Calculated properties

Task: estimate the PBE+D3(BJ) result for GaBAsSb (space group Pmm2) (remark: doubtful).
Answer: D(E) averaged from about 0.2 eV below to about 0.2 eV above EF 0.055 states/eV per atom

Task: estimate the r²SCAN result for CdPbSn (space group Fmmm).
Answer: D(E) averaged from about 0.2 eV below to about 0.2 eV above EF 0.415 states/eV per atom

Task: estimate the DFT-LDA result for ordered PtGe0.4Si0.6 (space group No. 12).
Answer: D(E) averaged from about 0.2 eV below to about 0.2 eV above EF 0.356 states/eV per atom

Q: What does r2SCAN+rVV10 give for FeCo3PdNi3 (space group No. 115) (+2.4% uniaxial strain parallel to [001])?
A: The D(E) averaged from about 0.2 eV below to about 0.2 eV above EF is 0.943 states/eV per atom, the spin polarization near EF is -70.58 % and the highest spin magnetic moment among all atomic sites is 2.899 μ_B.

Q: What does GGA-PBEsol give for TaNbP2 (space group P3m1) (remark: doubtful)?
A: The D(E) averaged from about 0.2 eV below to about 0.2 eV above EF is 0.419 states/eV per atom.

Task: estimate the MS2 result for ZrTaGe2 (space group Pmm2) (on the lattice of TiTaGe2).
Answer: D(E) averaged from about 0.2 eV below to about 0.2 eV above EF 0.428 states/eV per atom and ⟨vF⟩ 6.108 10⁵ m/s

Task: estimate the GGA-PBEsol result for MnPtGa (space group No. 194) (-1% uniaxial strain parallel to [1-100]).
Answer: D(E) averaged from about 0.2 eV below to about 0.2 eV above EF 0.576 states/eV per atom, spin polarization near EF -31.42 %, highest spin magnetic moment among all atomic sites 3.262 μ_B, E_strained − E_unstrained 0.706 meV per atom and σ (uniaxial, tension positive) -1.616 GPa

Q: What does GGA-PBEsol give for RhNiAuZn (space group F-43m)?
A: The D(E) averaged from about 0.2 eV below to about 0.2 eV above EF is 1.067 states/eV per atom, the ⟨vF⟩ is 1.801 10⁵ m/s, the spin polarization near EF is -58.74 % and the highest spin magnetic moment among all atomic sites is 0.450 μ_B.

Q: What does GGA-PBEsol give for CrGaF5 (space group No. 71) (+4.5% biaxial (010) strain at constant perpendicular cell length)?
A: The D(E) averaged from about 0.2 eV below to about 0.2 eV above EF is 0.198 states/eV per atom, the spin polarization near EF is 100 %, the highest spin magnetic moment among all atomic sites is 3.690 μ_B and the average of the two in-plane principal stresses (tension taken as positive) is 10.91 GPa.

Q: What does GGA-PBE give for Cs2LiGaI6 (space group No. 123)?
A: The D(E) averaged from about 0.2 eV below to about 0.2 eV above EF is 0.309 states/eV per atom.

Q: What does revPBE give for HfTa3C4 (space group No. 221)?
A: The D(E) averaged from about 0.2 eV below to about 0.2 eV above EF is 0.286 states/eV per atom.

Q: What does r²SCAN give for ThAl (space group No. 63)?
A: The D(E) averaged from about 0.2 eV below to about 0.2 eV above EF is 0.941 states/eV per atom, the ⟨vF⟩ is 3.662 10⁵ m/s, the polycrystalline shear modulus in the Voigt-Reuss-Hill approximation is 39.83 GPa, the Young's modulus (Voigt–Reuss–Hill average) is 100.9 GPa, the VRH Poisson's ratio is 0.267 and the polycrystalline longitudinal sound velocity is 3.959 km s⁻¹.

Task: estimate the GGA-PBE result for AgAu2Sn (space group No. 25).
Answer: D(E) averaged from about 0.2 eV below to about 0.2 eV above EF 0.283 states/eV per atom

Task: estimate the GGA-PBEsol result for a freestanding sheet of HfSeTe (biaxial strain ε∥ = -1%).
Answer: D(E) averaged from about 0.2 eV below to about 0.2 eV above EF 0.274 states/eV per atom, E_strained − E_unstrained 1.412 meV per atom and average in-plane stress (tensile positive) -0.503 N/m

Task: estimate the GGA-PBE result for MnO (space group P42/mmc) (remark: not the ground state).
Answer: D(E) averaged from about 0.2 eV below to about 0.2 eV above EF 0.522 states/eV per atom, ⟨vF⟩ 2.887 10⁵ m/s, spin polarization near EF 15.89 % and highest spin magnetic moment among all atomic sites 2.992 μ_B
As measured, MnO (rhombohedrally distorted rocksalt, antiferromagnetic, Fm-3m) has an ordered moment of 4.55 μB (for Mn, 7.7 K, neutron powder diffraction).

Task: estimate the PW91 result for C15 CaPt2 (space group Fd-3m).
Answer: D(E) averaged from about 0.2 eV below to about 0.2 eV above EF 0.701 states/eV per atom

Task: estimate the DFT-LDA result for delta-TiH2 (remark: doubtful: the average over energy may be far from the value at the Fermi level itself, and can even change the other way).
Answer: D(E) averaged from about 0.2 eV below to about 0.2 eV above EF 0.556 states/eV per atom

Task: estimate the r²SCAN result for PbSrNb2O6 (space group No. 121).
Answer: D(E) averaged from about 0.2 eV below to about 0.2 eV above EF 0.324 states/eV per atom

Task: estimate the AM05 result for W2Si3Ge (space group Amm2) (remark: doubtful).
Answer: D(E) averaged from about 0.2 eV below to about 0.2 eV above EF 0.105 states/eV per atom

Q: What does TPSS give for α2-Ti3Ga (remark: doubtful)?
A: The D(E) averaged from about 0.2 eV below to about 0.2 eV above EF is 0.734 states/eV per atom.

Task: estimate the r²SCAN result for TeMoO6 (space group No. 123) (at the lattice parameters of WMoO6) (remark: doubtful).
Answer: D(E) averaged from about 0.2 eV below to about 0.2 eV above EF 0.061 states/eV per atom

Task: estimate the GGA-PBEsol result for Ti2CuAl (space group No. 65) (pressure: 2 GPa).
Answer: D(E) averaged from about 0.2 eV below to about 0.2 eV above EF 1.028 states/eV per atom and ⟨vF⟩ 3.053 10⁵ m/s

Q: What does GGA-PBE give for BaPd2CTe (space group No. 99)?
A: The D(E) averaged from about 0.2 eV below to about 0.2 eV above EF is 0.402 states/eV per atom.

Task: estimate the GGA-PBE result for beta-NiAl.
Answer: D(E) averaged from about 0.2 eV below to about 0.2 eV above EF 0.426 states/eV per atom and ⟨vF⟩ 6.892 10⁵ m/s